Q: What does LDA give for Fe4Co5 (I4/mmm)?
A: The magnetic moment per atom is 2.1 μB per atom.

Task: estimate the r2SCAN result for Na3CrH6 (C2/m) ((001)-plane biaxial strain: -1.5%, cell clamped out of plane).
Answer: electron band mass 0.82 mₑ

Q: What does HISS give for C24H56BiI9N4 (P-1) (uniaxial strain ∥ [010]: -1.5%)?
A: The calculated direct gap Eg,dir is 3.182 eV and the hole effective mass (harmonic mean over directions) is 3.003 mₑ.
Experiment gives unstrained C24H56BiI9N4 (P-1) an optical gap of 1.58 eV (absorption onset).

Q: What does r2SCAN give for Cs3Rb2CuBiSb (R3m) (at 2 GPa)?
A: The electron band mass is 0.50 mₑ.